First-principles data

- IrPd (R-3m): HSE06 mean atomic volume 14.3 Å³/atom
- rhombohedral NaEuS₂ (R-3m, rhombohedral): PBEsol mean atomic volume 23.0 Å³/atom
- orthorhombic Sc₂InF₇ (Cmmm, orthorhombic): r2SCAN+SOC mean atomic volume 14.3 Å³/atom
- monoclinic ScBi₂SbSe₂Te₄ (Pm, monoclinic): HSE06+D3(BJ) mean atomic volume 29.2 Å³/atom
- monoclinic Nb₆W (C2/m, monoclinic): GFN1-xTB (tight binding) mean atomic volume 18.5 Å³/atom
- monoclinic Au₂ZnSnSTe₃ (Cm, monoclinic): optB88-vdW mean atomic volume 30.6 Å³/atom
- tetragonal ordered Li₀.₅Na₀.₅GaS₂ (I-4, tetragonal): TM mean atomic volume 21.1 Å³/atom
- monoclinic Rb₂AuAgSe₂ (C2/m, monoclinic): optB88-vdW mean atomic volume 35.7 Å³/atom
- hexagonal ordered Ba₀.₅Ca₀.₅S (P6₃/mmc, hexagonal): PBEsol+D3(BJ) mean atomic volume 25.7 Å³/atom
- rhombohedral CaCO₃ (R32, rhombohedral): r2SCAN mean atomic volume 12.5 Å³/atom; vs expt.: CaCO3 (R-3c): volume = 12.26 Å³/atom (diffraction)
- tetragonal VPtAl₂ (P4/mmm, tetragonal): PBEsol mean atomic volume 14.1 Å³/atom
- hexagonal ScZrN (P-6m2, hexagonal): HSE06 mean atomic volume 15.8 Å³/atom
- NiAs-type BaO (P6₃/mmc, hexagonal): PBEsol mean atomic volume 19.9 Å³/atom
- rock-salt NaCl (Fm-3m), +0.8% biaxial strain in the (110) plane: rSCAN mean atomic volume 21.7 Å³/atom; vs expt.: unstrained NaCl (Fm-3m): volume = 21.99 Å³/atom (293 K, diffraction)
- rhombohedral CoPtSi₄ (R-3m, rhombohedral): r2SCAN mean atomic volume 14.1 Å³/atom
- trigonal La₃As₂S (P-3m1, trigonal): PBEsol mean atomic volume 27.2 Å³/atom
- tetragonal Cu₃Hg₂In₃Te₈ (P-4, tetragonal): HSE06 mean atomic volume 31.7 Å³/atom
- LaNbS4 (I41/a): r2SCAN mean atomic volume 25.1 Å³/atom
- chalcopyrite MgSiAs₂, biaxial ε∥ = -1.5%, (001) plane: HSE06 mean atomic volume 23.2 Å³/atom
- trigonal AgInRuH₆ (P312, trigonal): HSE06 mean atomic volume 10.2 Å³/atom
- tetragonal IrCuPt₄ (I422, tetragonal): r2SCAN mean atomic volume 15.2 Å³/atom
- GaGeP (P3m1): PET-MAD-S 1.6 (machine-learned potential) mean atomic volume 21.1 Å³/atom
- rhombohedral SnAsS₃ (R-3, rhombohedral): optB88-vdW mean atomic volume 26.1 Å³/atom
- orthorhombic CsPbBr₂Cl (Cmc2₁, orthorhombic): HSE06 mean atomic volume 38.2 Å³/atom